{"formula": "RhNiP", "sg": "#129", "xc": "r²SCAN+DMFT at 600 K with a fixed double counting, paramagnetic", "calculated paramagnetic-phase band gap from dynamical mean-field theory [eV]": 0.0, "correlation-induced mass enhancement calculated with DMFT": 1.15, "electronic specific heat coefficient γ per formula unit from dynamical mean-field theory [mJ/(mol K²)]": 0.9, "instantaneous on-site magnetic moment m_inst (DMFT) [μB]": 1.18, "DMFT local moment m_loc on long timescales [μB]": 0.00}
{"formula": "Ga₂Co", "sg": "#123", "xc": "PBEsol+DMFT at 600 K with a fixed double counting, paramagnetic", "calculated paramagnetic-phase band gap from dynamical mean-field theory [eV]": 0.0, "correlation-induced mass enhancement calculated with DMFT": 1.27, "electronic specific heat coefficient γ per formula unit from dynamical mean-field theory [mJ/(mol K²)]": 4.8, "max. local √⟨m_z²⟩ (DMFT) [μB]": 1.37, "largest persistent on-site moment along one axis in the paramagnetic DMFT solution [μB]": 0.13}
{"formula": "GaZnMn₂", "sg": "#123", "xc": "PBEsol+DMFT at 600 K with a fixed double counting, paramagnetic", "calculated paramagnetic-phase band gap from dynamical mean-field theory [eV]": 0.0, "max. local √⟨m_z²⟩ (DMFT) [μB]": 3.35, "DMFT local moment m_loc on long timescales [μB]": 3.11}
{"formula": "NiCo₂V", "sg": "#166", "xc": "PBEsol+DMFT at 600 K with a fixed double counting, paramagnetic", "calculated paramagnetic-phase band gap from dynamical mean-field theory [eV]": 0.0, "correlation-induced mass enhancement calculated with DMFT": 1.52, "electronic specific heat coefficient γ per formula unit from dynamical mean-field theory [mJ/(mol K²)]": 15.2, "max. local √⟨m_z²⟩ (DMFT) [μB]": 1.88, "largest persistent on-site moment along one axis in the paramagnetic DMFT solution [μB]": 0.25}
{"formula": "NbTi₂B₄", "sg": "#71", "xc": "r²SCAN+DMFT at 600 K with a fixed double counting, paramagnetic", "calculated paramagnetic-phase band gap from dynamical mean-field theory [eV]": 0.0, "correlation-induced mass enhancement calculated with DMFT": 1.11, "electronic specific heat coefficient γ per formula unit from dynamical mean-field theory [mJ/(mol K²)]": 5.2, "max. local √⟨m_z²⟩ (DMFT) [μB]": 1.67, "largest persistent on-site moment along one axis in the paramagnetic DMFT solution [μB]": 0.07}
{"formula": "V₂TiC₂", "sg": "#71", "xc": "PBEsol+DMFT at 600 K with a fixed double counting, paramagnetic", "calculated paramagnetic-phase band gap from dynamical mean-field theory [eV]": 0.0, "correlation-induced mass enhancement calculated with DMFT": 1.20, "electronic specific heat coefficient γ per formula unit from dynamical mean-field theory [mJ/(mol K²)]": 5.3, "max. local √⟨m_z²⟩ (DMFT) [μB]": 1.76, "largest persistent on-site moment along one axis in the paramagnetic DMFT solution [μB]": 0.11}
{"formula": "V₃N₂", "sg": "#31", "case": "double counting: fixed, bands: r2scan, kelvin: 600", "xc": "r²SCAN+DMFT at 600 K with a fixed double counting, paramagnetic", "calculated paramagnetic-phase band gap from dynamical mean-field theory [eV]": 0.0, "correlation-induced mass enhancement calculated with DMFT": 1.31, "electronic specific heat coefficient γ per formula unit from dynamical mean-field theory [mJ/(mol K²)]": 10.6, "largest persistent on-site moment along one axis in the paramagnetic DMFT solution [μB]": 0.21, "max. local √⟨m_z²⟩ (DMFT) [μB]": 1.78}
{"formula": "FeTaB", "sg": "#189", "xc": "r²SCAN+DMFT at 600 K with a fixed double counting, paramagnetic", "calculated paramagnetic-phase band gap from dynamical mean-field theory [eV]": 0.0, "max. local √⟨m_z²⟩ (DMFT) [μB]": 1.71, "largest persistent on-site moment along one axis in the paramagnetic DMFT solution [μB]": 0.39}
{"formula": "Sc2V2C3", "sg": "C2/m", "xc": "r²SCAN+DMFT at 600 K with a fixed double counting, paramagnetic", "calculated paramagnetic-phase band gap from dynamical mean-field theory [eV]": 0.0, "correlation-induced mass enhancement calculated with DMFT": 1.10, "instantaneous on-site magnetic moment m_inst (DMFT) [μB]": 1.706, "DMFT local moment m_loc on long timescales [μB]": 0.10}
{"formula": "Sn₇Co₂La₃", "sg": "#65", "xc": "PBEsol+DMFT at 600 K with a fixed double counting, paramagnetic", "calculated paramagnetic-phase band gap from dynamical mean-field theory [eV]": 0.0, "correlation-induced mass enhancement calculated with DMFT": 1.20, "electronic specific heat coefficient γ per formula unit from dynamical mean-field theory [mJ/(mol K²)]": 23.1, "max. local √⟨m_z²⟩ (DMFT) [μB]": 1.38, "largest persistent on-site moment along one axis in the paramagnetic DMFT solution [μB]": 0.21}
{"formula": "Sn₃FeMn₂", "sg": "#65", "xc": "PBEsol+DMFT at 600 K with a fixed double counting, paramagnetic", "calculated paramagnetic-phase band gap from dynamical mean-field theory [eV]": 0.0, "max. local √⟨m_z²⟩ (DMFT) [μB]": 3.19, "largest persistent on-site moment along one axis in the paramagnetic DMFT solution [μB]": 2.88}
{"formula": "FeTiAs", "sg": "#62", "case": "double counting: fixed, bands: pbesol, kelvin: 600", "xc": "PBEsol+DMFT at 600 K with a fixed double counting, paramagnetic", "calculated paramagnetic-phase band gap from dynamical mean-field theory [eV]": 0.0, "correlation-induced mass enhancement calculated with DMFT": 2.61, "electronic specific heat coefficient γ per formula unit from dynamical mean-field theory [mJ/(mol K²)]": 34.6, "DMFT local moment m_loc on long timescales [μB]": 1.24, "max. local √⟨m_z²⟩ (DMFT) [μB]": 2.05}
{"formula": "Al₉Rh₃Lu₂", "sg": "#63", "xc": "PBEsol+DMFT at 600 K with a fixed double counting, paramagnetic", "calculated paramagnetic-phase band gap from dynamical mean-field theory [eV]": 0.0, "correlation-induced mass enhancement calculated with DMFT": 1.02, "electronic specific heat coefficient γ per formula unit from dynamical mean-field theory [mJ/(mol K²)]": 11.7, "max. local √⟨m_z²⟩ (DMFT) [μB]": 1.13, "largest persistent on-site moment along one axis in the paramagnetic DMFT solution [μB]": 0.00}
{"formula": "FeMoTa₄", "sg": "#123", "case": "double counting: fixed, kelvin: 600", "xc": "r²SCAN+DMFT at 600 K with a fixed double counting, paramagnetic", "calculated paramagnetic-phase band gap from dynamical mean-field theory [eV]": 0.0, "correlation-induced mass enhancement calculated with DMFT": 1.29, "largest persistent on-site moment along one axis in the paramagnetic DMFT solution [μB]": 0.39}
{"formula": "SnCoSc", "sg": "#62", "xc": "PBEsol+DMFT at 600 K with a fixed double counting, paramagnetic", "calculated paramagnetic-phase band gap from dynamical mean-field theory [eV]": 0.0, "correlation-induced mass enhancement calculated with DMFT": 1.40, "electronic specific heat coefficient γ per formula unit from dynamical mean-field theory [mJ/(mol K²)]": 5.2, "instantaneous on-site magnetic moment m_inst (DMFT) [μB]": 1.448, "DMFT local moment m_loc on long timescales [μB]": 0.27}
{"formula": "Rh₃Cr₂", "sg": "#63", "case": "double counting: fixed, bands: pbesol, kelvin: 600", "xc": "PBEsol+DMFT at 600 K with a fixed double counting, paramagnetic", "calculated paramagnetic-phase band gap from dynamical mean-field theory [eV]": 0.0, "correlation-induced mass enhancement calculated with DMFT": 1.85, "electronic specific heat coefficient γ per formula unit from dynamical mean-field theory [mJ/(mol K²)]": 23.9, "largest persistent on-site moment along one axis in the paramagnetic DMFT solution [μB]": 1.18, "max. local √⟨m_z²⟩ (DMFT) [μB]": 2.50}
{"formula": "IrNi₂Li", "sg": "#65", "xc": "PBEsol+DMFT at 600 K with a fixed double counting, paramagnetic", "calculated paramagnetic-phase band gap from dynamical mean-field theory [eV]": 0.0, "correlation-induced mass enhancement calculated with DMFT": 1.45, "electronic specific heat coefficient γ per formula unit from dynamical mean-field theory [mJ/(mol K²)]": 14.1, "max. local √⟨m_z²⟩ (DMFT) [μB]": 1.02, "largest persistent on-site moment along one axis in the paramagnetic DMFT solution [μB]": 0.16}
{"formula": "Ti₃ZrN", "sg": "#221", "case": "double counting: fixed, bands: r2scan, kelvin: 600", "xc": "r²SCAN+DMFT at 600 K with a fixed double counting, paramagnetic", "calculated paramagnetic-phase band gap from dynamical mean-field theory [eV]": 0.0, "correlation-induced mass enhancement calculated with DMFT": 1.12, "electronic specific heat coefficient γ per formula unit from dynamical mean-field theory [mJ/(mol K²)]": 10.8, "DMFT local moment m_loc on long timescales [μB]": 0.14, "instantaneous on-site magnetic moment m_inst (DMFT) [μB]": 1.56}
{"formula": "ordered Mn₅Ge₁.₅Si₁.₅", "sg": "#189", "xc": "PBEsol+DMFT at 600 K with a fixed double counting, paramagnetic", "calculated paramagnetic-phase band gap from dynamical mean-field theory [eV]": 0.0, "max. local √⟨m_z²⟩ (DMFT) [μB]": 3.26, "largest persistent on-site moment along one axis in the paramagnetic DMFT solution [μB]": 2.96}
{"formula": "Pb₄Pd₃Y₄", "sg": "#146", "case": "double counting: fixed, kelvin: 600", "xc": "PBEsol+DMFT at 600 K with a fixed double counting, paramagnetic", "calculated paramagnetic-phase band gap from dynamical mean-field theory [eV]": 0.0, "correlation-induced mass enhancement calculated with DMFT": 1.00, "electronic specific heat coefficient γ per formula unit from dynamical mean-field theory [mJ/(mol K²)]": 12.7, "largest persistent on-site moment along one axis in the paramagnetic DMFT solution [μB]": 0.00, "max. local √⟨m_z²⟩ (DMFT) [μB]": 0.72}
{"formula": "Nb₅Ge₃", "sg": "#140", "xc": "PBEsol+DMFT at 600 K with a fixed double counting, paramagnetic", "calculated paramagnetic-phase band gap from dynamical mean-field theory [eV]": 0.0, "correlation-induced mass enhancement calculated with DMFT": 1.10, "electronic specific heat coefficient γ per formula unit from dynamical mean-field theory [mJ/(mol K²)]": 10.0, "instantaneous on-site magnetic moment m_inst (DMFT) [μB]": 1.727, "DMFT local moment m_loc on long timescales [μB]": 0.09, "expt.": "band gap 0 eV (a metal, no gap)"}
{"formula": "Pb₄Pd₃La₄", "sg": "#146", "xc": "PBEsol+DMFT at 600 K with a fixed double counting, paramagnetic", "calculated paramagnetic-phase band gap from dynamical mean-field theory [eV]": 0.0, "correlation-induced mass enhancement calculated with DMFT": 1.00, "electronic specific heat coefficient γ per formula unit from dynamical mean-field theory [mJ/(mol K²)]": 19.0, "max. local √⟨m_z²⟩ (DMFT) [μB]": 0.72, "largest persistent on-site moment along one axis in the paramagnetic DMFT solution [μB]": 0.00}
{"formula": "Ta₂Zr₃C₅", "sg": "#166", "xc": "PBEsol+DMFT at 600 K with a fixed double counting, paramagnetic", "calculated paramagnetic-phase band gap from dynamical mean-field theory [eV]": 0.0, "correlation-induced mass enhancement calculated with DMFT": 1.02, "electronic specific heat coefficient γ per formula unit from dynamical mean-field theory [mJ/(mol K²)]": 6.4, "instantaneous on-site magnetic moment m_inst (DMFT) [μB]": 1.605, "DMFT local moment m_loc on long timescales [μB]": 0.00}
{"formula": "Ti₂AsTe₂", "sg": "#166", "xc": "r²SCAN+DMFT at 600 K with a fixed double counting, paramagnetic", "calculated paramagnetic-phase band gap from dynamical mean-field theory [eV]": 0.0, "correlation-induced mass enhancement calculated with DMFT": 1.19, "electronic specific heat coefficient γ per formula unit from dynamical mean-field theory [mJ/(mol K²)]": 6.3, "instantaneous on-site magnetic moment m_inst (DMFT) [μB]": 1.539, "DMFT local moment m_loc on long timescales [μB]": 0.08}
{"formula": "antiperovskite InTi₃C", "sg": "#221", "case": "double counting: fixed, bands: r2scan, kelvin: 600", "xc": "r²SCAN+DMFT at 600 K with a fixed double counting, paramagnetic", "calculated paramagnetic-phase band gap from dynamical mean-field theory [eV]": 0.0, "correlation-induced mass enhancement calculated with DMFT": 1.25, "largest persistent on-site moment along one axis in the paramagnetic DMFT solution [μB]": 0.16, "max. local √⟨m_z²⟩ (DMFT) [μB]": 1.58}
{"formula": "Ni₇Mg₃As₄", "sg": "#12", "xc": "PBEsol+DMFT at 600 K with a fixed double counting, paramagnetic", "calculated paramagnetic-phase band gap from dynamical mean-field theory [eV]": 0.0, "correlation-induced mass enhancement calculated with DMFT": 1.35, "electronic specific heat coefficient γ per formula unit from dynamical mean-field theory [mJ/(mol K²)]": 24.9, "max. local √⟨m_z²⟩ (DMFT) [μB]": 0.98, "largest persistent on-site moment along one axis in the paramagnetic DMFT solution [μB]": 0.10}
{"formula": "Co₅Ti₃", "sg": "#229", "case": "double counting: fixed, bands: pbesol, kelvin: 600", "xc": "PBEsol+DMFT at 600 K with a fixed double counting, paramagnetic", "calculated paramagnetic-phase band gap from dynamical mean-field theory [eV]": 0.0, "correlation-induced mass enhancement calculated with DMFT": 1.84, "electronic specific heat coefficient γ per formula unit from dynamical mean-field theory [mJ/(mol K²)]": 50.7, "largest persistent on-site moment along one axis in the paramagnetic DMFT solution [μB]": 0.95, "max. local √⟨m_z²⟩ (DMFT) [μB]": 1.63}
{"formula": "CuCoMnGe₂", "sg": "#51", "case": "double counting: fixed, bands: pbesol, kelvin: 600", "xc": "PBEsol+DMFT at 600 K with a fixed double counting, paramagnetic", "calculated paramagnetic-phase band gap from dynamical mean-field theory [eV]": 0.0, "correlation-induced mass enhancement calculated with DMFT": 2.12, "electronic specific heat coefficient γ per formula unit from dynamical mean-field theory [mJ/(mol K²)]": 19.1, "largest persistent on-site moment along one axis in the paramagnetic DMFT solution [μB]": 1.21, "max. local √⟨m_z²⟩ (DMFT) [μB]": 2.274}
{"formula": "Ni₄Ti₃As₄", "sg": "#6", "xc": "r²SCAN+DMFT at 600 K with a fixed double counting, paramagnetic", "calculated paramagnetic-phase band gap from dynamical mean-field theory [eV]": 0.0, "correlation-induced mass enhancement calculated with DMFT": 1.22, "instantaneous on-site magnetic moment m_inst (DMFT) [μB]": 1.581, "DMFT local moment m_loc on long timescales [μB]": 0.09}
{"formula": "Hf3TiC4", "sg": "R-3m", "case": "double counting: fixed, bands: r2scan, kelvin: 600", "xc": "r²SCAN+DMFT at 600 K with a fixed double counting, paramagnetic", "calculated paramagnetic-phase band gap from dynamical mean-field theory [eV]": 0.0, "correlation-induced mass enhancement calculated with DMFT": 1.01}
{"formula": "CaNi4O6", "sg": "Cmcm", "case": "j: 0.3, double counting: following, bands: pbesol, kelvin: 600", "xc": "PBEsol+DMFT at 600 K with J = 0.3 eV, paramagnetic", "calculated paramagnetic-phase band gap from dynamical mean-field theory [eV]": 0.0, "largest persistent on-site moment along one axis in the paramagnetic DMFT solution [μB]": 1.36, "max. local √⟨m_z²⟩ (DMFT) [μB]": 1.62}
{"formula": "1T-chromium diselenide", "xc": "PBEsol+DMFT at 600 K with a fixed double counting, paramagnetic", "calculated paramagnetic-phase band gap from dynamical mean-field theory [eV]": 0.0, "max. local √⟨m_z²⟩ (DMFT) [μB]": 3.11, "largest persistent on-site moment along one axis in the paramagnetic DMFT solution [μB]": 2.76, "expt.": "CrSe2 (1H (trigonal prismatic) monolayer, P63/mmc): band gap 0.75 eV (monolayer, film, nanostructure, scanning tunneling spectroscopy)"}